NH4C2HO4N6 (P21/c): calculated and measured properties

### Volume
| source | value | notes |
|---|---|---|
| rVV10 | 9.301 Å³/atom | calculated |
| r2SCAN+rVV10 | 8.988 Å³/atom | calculated |
| r2SCAN+D3(BJ) | 9.165 Å³/atom | calculated |
| HSE06+D3(BJ) | 9.585 Å³/atom | calculated |
| measured | 9.37 Å³/atom | 153 K, diffraction |